We ran LDA on Mn incorporated on the Si sublattice (Mn_Si) (site 2 of 2) in 4H-silicon carbide (P63mc, no. 186) (1 in 16) and found that its total spin magnetic moment of the cell is 3 μ_B and its maximum local spin moment is 2.352 μ_B.

We ran PBEsol on Al2In4Sr3 (C2/m, no. 12) and found that its compression modulus is 39 GPa.

When Cd substituting for Sn in Ti3Sn (Pm-3m) (1 in 8) is calculated with PET-MAD-S 1.6 (machine-learned potential), the substitutional energy is 1.49 eV.

We ran PBEsol on Fe4YbGe2 (P42/mnm, no. 136) and found that its lattice constant a is 7.062 Å, its lattice constant c is 3.776 Å, its crystal density is 9.552 g/cm^3, its average nearest-neighbor distance ⟨dNN⟩ is 2.408 Å and its closest atom–atom distance is 2.316 Å. In the lab, it shows a = 7.228, c = 3.876 Å (diffraction).

When Ta incorporated on the Al sublattice (Ta_Al) in scandium aluminate perovskite (Pnma, no. 62) (1 in 8) is calculated with mBJ (remark: doubtful: differences from other cells or methods may come from unequal k-meshes, smearings or other settings), the maximum local spin moment is 1.101 μ_B.

When Al2MnGe (Cmcm, no. 63) is calculated with HSE12, the average DOS within approximately ±0.2 eV of the Fermi level is 0.251 states/eV per atom, the spin polarisation of the electronic states near the Fermi level is -22.08 % and the maximum local spin moment is 2.138 μ_B.

We ran HSE06 on Ge incorporated on the Al sublattice (Ge_Al) in AlCr3Hf2 (R-3m, no. 166) (1 in 4) and found that its substitutional energy is -0.74 eV.

When InCu2Hf (Fm-3m, no. 225) is calculated with r2SCAN+SOC, the average DOS within approximately ±0.2 eV of the Fermi level is 0.306 states/eV per atom and the mean Fermi speed is 7.677 10⁵ m/s.

When the (11-20) surface of ZnSnSbBi (R3m) (9.1 Å film) is calculated with r2SCAN, the surface energy per unit area is 0.43 J/m^2.

When the (11-20) surface of ScAu2Zn2Ga (P-3m1) (8.9 Å film) is calculated with r2SCAN, the average DOS within approximately ±0.2 eV of the Fermi level is 0.364 states/eV per atom.

We ran rSCAN on Na substituting for Ti in half-Heusler TiPtGe (F-43m) (1 in 8) and found that its calculated largest spacing between adjacent energy levels near the Fermi level is 0.779 eV and its calculated energy gap between occupied and unoccupied states is 0.000 eV.

When RbSrSb (P4/nmm) is calculated with PBEsol, the mean atomic volume is 44.3 Å³/atom.